Calculated properties

crystal, space group, system, expt., method, remark, result
HoNi4Au, F-43m, "substitutional Lu on the Ho site, substituted fraction x = 1/4", -, DFT (PBEsol), -, substitution energy E_sub -0.4 eV
Hf3Ti2N5, I4/mmm, -, -, PET-OMAD-S (machine-learned potential), -, volume 11 A^3/atom
Au7Al5, C2/m, "substitutional Ag on the Au site (next to 4 Al and 9 Au), substituted fraction x = 1/21", -, DFT-LDA, -, density of states N(E) averaged over approximately E_F ± 0.4 eV 0.273 states/eV per atom
VTlF2, -, "(11-20) film, about 10 Å thick (on the ordered crystal's own axes), with In for the outermost Tl", -, DFT (PBEsol), -, magnetic moment 0.7 μB/atom
SrY2S3, P-3m1, "(11-20) facet, 4.0-Å-thick slab", -, DFT (PBEsol), -, density of states N(E) averaged over approximately E_F ± 0.2 eV 0.565 states/eV per atom
MgTl2SnS4, I-42m, "neutral missing Sn atom, 32 atoms per supercell", -, DFT (PBEsol), doubtful: the cell's symmetry or starting geometry may have kept it from a lower structure, theoretical largest energy gap near the Fermi level 0.665 eV; theoretical energy separation between the highest filled and lowest empty states 0.000 eV
Sr2ZnTe2F2, P-4m2, "Br substituting for F (site 2 of 2), 1 in 8", -, r2SCAN meta-GGA, -, substitution energy E_sub 4.0 eV
Pb2SnS2Se, Pm, "substitutional Br on the S site (site 4 of 4), substituted fraction x = 1/8", -, HSE06 hybrid DFT, -, substitution energy E_sub 0.4 eV
In4PAs3, Cm, "(010) facet, 6.4-Å-thick slab", -, DFT-LDA, -, ionization energy 5.1 eV
Pd4Au5, I4/mmm, "(100) facet, 8.5-Å-thick slab", -, MACE-MPA-0 (machine-learned potential), -, surface energy σ 1.4 J/m^2
trigonal LiNbO3, -, -, "formation enthalpy = -1342 kJ/mol (rhombohedral, powder, 298 K, oxide melt solution calorimetry with thermochemical cycle)", DFT (PBEsol), -, formation enthalpy -2.7 eV atom⁻¹
AuCuGa2O4, P-6m2, "substitutional Ag on the Cu site, substituted fraction x = 1/4", -, r2SCAN meta-GGA, -, cell parameter a 2.987 angstrom; unit-cell parameter c 12.01 angstrom; mean distance between the dopant and its 2 nearest neighbours 2.024 angstrom; per-atom volume change ΔV/V_0 1.167 %
Cd4ZnS4Se, Imm2, "(010) facet, 6.1-Å-thick slab", -, r2SCAN+D3(BJ), -, ionization energy 5.8 eV
In5GaNAs5, P1, -, -, HISS, -, theoretical energy separation between the highest filled and lowest empty states 0.073 eV
BaAg3In, I4mm, -, -, MS-PBEl, -, density of states N(E) averaged over approximately E_F ± 0.2 eV 0.447 states/eV per atom
SrHOI, P63mc, "(11-20) facet, 6.3-Å-thick slab", -, DFT (PBEsol), -, electron affinity (EA) 2.0 eV
TiCoAgAl, P4mm, "(110) surface, 12.1 Å film", -, r2SCAN meta-GGA, -, work function 4.3 eV
Pt5NiGeSi2, Amm2, "(010) surface, 17.3 Å film", -, r2SCAN+rVV10, doubtful: it includes the strain energy of another functional's geometry, surface energy σ 1.9 J/m^2
Ag4Bi2Sb2TeSe7, P1, middle dopant–dopant configuration, -, r2SCAN meta-GGA, doubtful: the reference from which the result counts may be unsound, defect pairing energy (negative when pairing is favourable) 0.011 eV
Ga5PAs2Sb2, I-4m2, "(100) facet, 6.2-Å-thick slab", -, r2SCAN meta-GGA, -, ionization energy 4.9 eV
InSbSe3, -, 2D form, -, r2SCAN meta-GGA, doubtful, electron affinity (EA) 4.5 eV
Ge5SSe3Te, R3m, "(11-20) facet, 4.0-Å-thick slab", -, HSE06 hybrid DFT, -, surface energy σ 0.1 J/m^2
Ti2IrRhNi2Al2, P-4m2, "neutral missing Al atom, 32 atoms per supercell", -, HISS, -, density of states N(E) averaged over approximately E_F ± 0.4 eV 0.492 states/eV per atom
scheelite-type NdAsO4, -, "(001) facet, 5.7-Å-thick slab", -, DFT (PBEsol), -, magnetic moment 0.5 μB/atom